We ran r²SCAN+D3(BJ) on Sn3La2Na2O10 (I4/mmm) and found that its volume is 13.9 Å3/atom.
Measurements on HfN (Fm-3m) at ambient pressure find a volume of 11.53 Å³/atom (diffraction). When rocksalt hafnium(III) nitride (under 20 GPa) is calculated with DFT (PBE), the volume is 11.0 Å3/atom.
When PtNiPdFe (P4/mmm) is calculated with DFT (PBEsol), the volume is 13.0 Å3/atom.
When ordered Ga0.75Al0.25N (P3m1) (+1.6% strain along [0001], no Poisson relaxation) is calculated with DFT (PBEsol), the hole effective mass mh* harmonically averaged over directions is 0.504 m_e, the strain energy Es is 3.254 meV atom⁻¹ and the tension-positive uniaxial stress is 6.000 GPa.
We ran DFT-LDA on GeBi3SbTe7 (P3m1) and found that its calculated bandgap is 0.19 eV.
We ran DFT (r2SCAN) on VInSr2O6 (P4/mmm) and found that its heat of formation is -2.63 eV per atom.
When ScLaB2Te6 (R-3) is calculated with MACE-MPA-0 (machine-learned potential) (remark: doubtful: it relaxed to a cell whose proportions differ from the given one's by over 8%), the frequency of the lowest Γ-point optical mode (negative values denote imaginary frequencies) is 16.16 cm⁻¹.
In experiments on Ga4Ti5 (P63/mcm), a = 7.861, c = 5.452 Å (Ga4Ti5 type). When Ga4Ti5 (P6_3/mcm) is calculated with DFT (r2SCAN), the a-axis length is 7.823 Å, the cell parameter along the c axis is 5.396 Å, the ρ_calc is 6.019 g/cm^3, the mean nearest-neighbor separation is 2.636 Å, the smallest first-neighbour distance of gallium is 2.608 Å and the maximum first-shell Ga–neighbour separation r_max is 2.798 Å.
When In6Sn (C2/m) (-0.75% biaxial strain in the (001) plane) is calculated with DFT (PBEsol), the average of the two in-plane principal stresses (tension taken as positive) is -0.708 GPa.
In the lab, KTa0.5Nb0.5O3 (alloy) shows a band gap of 3.6 eV. When ordered KTa0.5Nb0.5O3 (P4/mmm) is calculated with GW (G0W0 from PBEsol), the calculated bandgap is 2.76 eV.
We ran PBE0@PBE on Al3AsSb2 (Imm2) (-1% isotropic strain within the (001) plane) and found that its calculated bandgap is 2.34 eV.
We ran PBE+D3(BJ) on ordered W0.25Mo0.75S2 (Cm) (+1.5% strain along [001], no Poisson relaxation) and found that its strain energy Es is 2.790 meV atom⁻¹ and its tension-positive uniaxial stress is 3.398 GPa.
We ran GFN1-xTB (tight binding) on 3C-carborundum (F-43m) (+3% isotropic strain within the (001) plane) and found that its strain energy Es is 21.27 meV atom⁻¹ and its average of the two in-plane principal stresses (tension taken as positive) is 9.823 GPa.
When unstrained Bi2Se3 (R-3m) is measured, the volume is 28.38 Å³/atom (diffraction). When rhombohedral dibismuth triselenide (R-3m) (+1.6% isotropic strain within the (0001) plane) is calculated with PET-OMAD-S+D3(BJ) (machine-learned potential), the volume is 26.9 Å3/atom.
We ran DFT-LDA on ScGa2BN4 (Cm) and found that its heat of formation is -0.96 eV per atom.
We ran rev-vdW-DF2 on BiSbTe3 (R3m) and found that its heat of formation is -0.18 eV per atom.
We ran PET-MAD-S 1.6+D3(BJ) (machine-learned potential) on ordered Ta0.5Nb0.5Sb (Imm2) and found that its frequency of the lowest Γ-point optical mode (negative values denote imaginary frequencies) is 103.8 cm⁻¹.
Experimentally, CrTaO4 (alloy, P42/mnm) has a band gap of 2.82 eV (UV-vis diffuse reflectance). We ran DFT (r2SCAN) on chromium(III) tantalate (Pmn2_1) and found that its calculated bandgap is 0.63 eV.
We ran MACE-MPA-0 (machine-learned potential) on ordered CuAl0.5Ga0.5O2 (P-3m1) (-2% isotropic strain within the (0001) plane) and found that its volume is 10.5 Å3/atom.
When V2CrInO8 (C2/m) (-3% isotropic strain within the (001) plane) is calculated with DFT (PBEsol), the maximum atom-resolved spin moment is 2.622 μ_B, the strain energy Es is 14.35 meV atom⁻¹ and the average of the two in-plane principal stresses (tension taken as positive) is -5.872 GPa.
When Ga2S3 (R-3c) (on the lattice of In2S3) is calculated with DFT (PBEsol) (remark: doubtful), the density of states within about 0.2 eV of the Fermi energy is 0.025 states/eV per atom.
We ran DFT (PBEsol) on RuAlLa2O6 (R-3) (remark: doubtful: the average over energy may be far from the value at the Fermi level itself, and can even change the other way) and found that its density of states within about 0.2 eV of the Fermi energy is 0.490 states/eV per atom.
We ran DFT (PBEsol) on a two-dimensional crystal of Sn3WS7Se and found that its density of states within about 0.2 eV of the Fermi energy is 0.362 states/eV per atom.
When In2Si2O7 (C2/m) is measured, a = 6.626, b = 8.604, c = 4.707 Å (single crystal, 300 K, single-crystal X-ray diffraction, on the paper's own axes). When unstrained In2Si2O7 (C2/m) is measured, the density is 5112 kg/m³. When indium pyrosilicate (C2/m) (+1% isotropic strain within the (001) plane) is calculated with DFT (PBEsol), the a-axis length is 6.700 Å, the b-axis length is 8.745 Å, the cell parameter along the c axis is 4.687 Å, the ρ_calc is 4.938 g/cm^3, the mean nearest-neighbor separation is 1.727 Å and the smallest first-neighbour distance of silicon is 1.623 Å.